DFT results

GW (G₀W₀@PBE) predicts that WMoS4 in P-6m2 has a calculated electronic band gap of 1.28 eV. Measurements on WMoS4 (alloy, P63/mmc) find a band gap of 1.4 eV (photoluminescence at ambient conditions).

PET-MAD-S 1.6 (machine-learned potential) gives Ge5Pb3 in Cm, monoclinic (remark: without LO-TO splitting) an ω_max(Γ) of 243 cm-1.

MACE-MPA-0 (machine-learned potential) gives Li2MgPb in P63/mmc, hexagonal (remark: without LO-TO splitting) an ω_max(Γ) of 352 cm-1.

MACE-MPA-0 (machine-learned potential) gives AlGaInO6Sc in R3, rhombohedral (+1.5% biaxial strain in the (0001) plane) a mean atomic volume of 11.1 Å^3/atom.

PBEsol gives dimolybdenum nitride in R-3m, rhombohedral a mean atomic volume of 11.7 Å^3/atom. In experiments on Mo2N (I41/amd), the volume is 11.76 Å³/atom (diffraction).

MACE-MPA-0 (machine-learned potential) predicts that cubic lead zirconate in Pm-3m, cubic (started as Pm-3m) has a mean atomic volume of 14.9 Å^3/atom. As measured, PbZrO3 (Pbam) has a volume of 14.25 Å³/atom (300 K, diffraction).

PBEsol gives Mg6AuAg in P4/mmm a density ρ of 4.891 g/cm3, a nearest-neighbor distance averaged over all atoms of 2.970 angstrom, a length of lattice vector a of 4.200 angstrom, a cell parameter along the c axis of 8.673 angstrom and an avg. NN distance at the Ag site (12 neighbors) of 3.025 angstrom.

PBEsol predicts that Mn3Te4Zn in P-43m, cubic has a ΔH_f of 0.03 eV/atom.

PBEsol gives In3Pt2 in P-3m1, trigonal a density ρ of 12.30 g/cm3, a nearest-neighbor distance averaged over all atoms of 2.726 angstrom, a length of lattice vector a of 4.542 angstrom, a cell parameter along the c axis of 5.548 angstrom and an average In-site bond length (first coordination sphere) of 2.960 angstrom. When it is measured, a = 4.53, c = 5.51 Å (D5_13).

r²SCAN gives NiAs-type molybdenum mononitride a mean density of states in a window of roughly ±0.2 eV centred on E_F of 0.451 states/eV per atom and an average v_F of 7.185 10⁵ m/s.

MACE-MPA-0 (machine-learned potential) gives GeSSe in I212121, orthorhombic a ΔH_f of -0.29 eV/atom.

PBEsol gives C40 chromium disilicide a lowest zone-center optical phonon frequency (negative if imaginary) of 206.2 cm-1.

PBE predicts that NbO6Pb2Sc in Pmm2, orthorhombic (remark: doubtful) has a hole effective mass (harmonic mean over directions) of 0.525 m₀.

PBE predicts that Bi2TiZn in P3m1, trigonal (-1.2% biaxial strain in the (0001) plane) has an energy difference ΔE with respect to the unstrained lattice of 1.899 meV/atom and an average in-plane normal stress (+ tensile, − compressive) of -0.721 GPa.

LDA predicts that Rb2As3 in Fmmm (remark: doubtful: it includes the strain energy of another functional's geometry) has a ΔH_f of -0.37 eV/atom.

r²SCAN predicts that ZrTi3NbN5 in I4mm (-1.5% biaxial strain in the (001) plane) has a mean density of states in a window of roughly ±0.2 eV centred on E_F of 0.346 states/eV per atom, an energy difference ΔE with respect to the unstrained lattice of 9.609 meV/atom and an average in-plane normal stress (+ tensile, − compressive) of -10.66 GPa.

PBE gives LiH in Fm-3m (+2% biaxial strain in the (001) plane, other dimensions held) an average ε_∞ of 4.358, a long-wavelength refractive index n_∞ averaged over polarisation directions of 2.087 and an optical birefringence (extraordinary minus ordinary) of -0.035. Measurements on unstrained LiH (Fm-3m) find an electronic permittivity of 3.6 (low temperature) and a refractive index of 1.9 (prism indices at 436-589 nm extrapolated to infinite wavelength).

PET-MAD-S 1.6 (machine-learned potential) gives GaN3Sc2 in P-3m1, trigonal (+1.2% biaxial strain in the (0001) plane) a mean atomic volume of 10.8 Å^3/atom.

PBE predicts that AlInO3 in R32, rhombohedral (-0.5% biaxial strain in the (0001) plane) has a calculated electronic band gap of 2.65 eV.

SCAN gives C2Ge2HfSi3 in P3m1, trigonal (at 4 GPa) a calculated electronic band gap of 0.00 eV.

r2SCAN+D3(BJ) predicts that RbAgCuBr4 in P42/mmc (-1% biaxial strain in the (100) plane) has a calculated electronic band gap of 0.00 eV.

PBE gives CrN2Nb in P3m1, trigonal a lowest zone-center optical phonon frequency (negative if imaginary) of 150.6 cm-1.

HSE06 gives double perovskite BiBr6Cs2In a calculated electronic band gap of 0.73 eV.

PBE gives STe2Zn3 in Cm, monoclinic (+1.5% biaxial strain in the (010) plane) an energy difference ΔE with respect to the unstrained lattice of 3.091 meV/atom and an average in-plane normal stress (+ tensile, − compressive) of 1.451 GPa.

r²SCAN predicts that GeSiTi in Pnma, orthorhombic has a ΔH_f of -0.26 eV/atom.

PBEsol predicts that InGa3O6 in Cm (+1% biaxial strain in the (010) plane) has a length of lattice vector a of 12.72 angstrom, a b-axis length of 3.121 angstrom, a cell parameter along the c axis of 6.001 angstrom, a density ρ of 6.005 g/cm3, a nearest-neighbor distance averaged over all atoms of 1.895 angstrom and a distance from indium to the closest atom in its first coordination shell of 2.111 angstrom.

PBE+D3(BJ) predicts that BGaP2 in R3m, rhombohedral (remark: doubtful: it includes the strain energy of another functional's geometry) has a ΔH_f of -0.16 eV/atom.

PBEsol gives B4ReTc in C2/m, monoclinic (+0.75% biaxial strain in the (001) plane) a length of lattice vector a of 15.81 angstrom, a b-axis length of 2.906 angstrom, a cell parameter along the c axis of 4.989 angstrom, a density ρ of 10.02 g/cm3, a nearest-neighbor distance averaged over all atoms of 1.952 angstrom and a distance from rhenium to the closest atom in its first coordination shell of 2.230 angstrom.

LDA gives O4Sn3Zn in P4mm, tetragonal a hole effective mass (harmonic mean over directions) of 1.017 m₀.

PET-OMat-S (machine-learned potential) gives Mn2PdCdSb2 in R3m (remark: not the ground state; without LO-TO splitting) an ω_max(Γ) of 187 cm-1.

rev-vdW-DF2 predicts that Br4InNa in R-3m, rhombohedral has a ΔH_f of -1.13 eV/atom.

PBE+U gives Cl4EuHg in I41/a, tetragonal a max. atomic spin moment m_s of 6.730 μB.